Computed values

Calculations on Na2SiSeO6 (R3) with r²SCAN+D4 yield a static relative permittivity of 7.4.
With PET-MAD-S 1.6+D3(BJ) (machine-learned potential), we obtain for Sr2Ag2PAs (P-6m2, no. 187) a lowest zone-centre optic mode frequency (negative when imaginary) of 65.65 cm⁻¹.
With PBEsol, we obtain for Rb2HfBr4I2 (C2/m, no. 12) an elastic Debye temperature θD of 81.95 K.
With r²SCAN+SOC, we obtain for LaRu2SiAs (I4mm, no. 107) a density of states within about 0.2 eV of the Fermi energy of 0.423 states/eV per atom.
With r²SCAN, we obtain for MgZn4SSe4 (I-4m2) (+1% uniaxial strain along [001]) (remark: without LO-TO splitting) a highest-frequency Γ mode without LO–TO splitting of 348 cm⁻¹.
Calculations on Al5PAs4 (Imm2, no. 44) with PET-MAD-S 1.6 (machine-learned potential) yield a modulus of rigidity (Hill average) of 41.35 GPa, a VRH Young's modulus of 103.6 GPa, a ν_VRH of 0.253, a Vickers hardness (empirical model) of 6.244 GPa, an isotropic aggregate VP of 6.023 km/s and a S-wave velocity of the polycrystalline material of 3.464 km/s.
With PET-OMAD-S (machine-learned potential), we obtain for CdIn2GeAs4 (I-42m, no. 121) a modulus of rigidity (Hill average) of 26.32 GPa, a VRH Young's modulus of 68.34 GPa, an elastic stiffness c11 of 80.82 GPa, an elastic stiffness c12 of 45.48 GPa, an elastic stiffness c13 of 44.77 GPa and an elastic stiffness c33 of 76.58 GPa.
With r²SCAN, we obtain for titanium aluminum oxide (Ti2AlO) (P63/mmc, no. 194) a ρab (phonon-limited, 300 K) of 49.60 uOhm cm, an e-ph resistivity at 300 K (I ∥ c) of 84.11 uOhm cm, a dimensionless electron–phonon coupling λel-ph of 0.476 and an electronic mean free path at T = 300 K of 3.445 nm.
Calculations on K6OPo2 (P-3m1, no. 164) with PBEsol yield an electron band mass of 0.20 m_0.
Calculations on tin selenide (Fmm2, no. 42) (at a pressure of 1 GPa) with rVV10 yield a computed bandgap of 0.00 eV. In experiments on SnSe (orthorhombic GeS type, Pnma) at ambient pressure, the band gap is 0.9 eV.
With r²SCAN, we obtain for PbHg2TeSSe (P21) (on the lattice of CdHg2TeSSe) a computed bandgap of 1.10 eV.
Calculations on palladium ruthenium silicide (PdRu7Si4) (I-42m, no. 121) (using the PdPt7Si4 cell parameters) with PBEsol (remark: without LO-TO splitting) yield a highest-frequency Γ mode without LO–TO splitting of 363 cm⁻¹.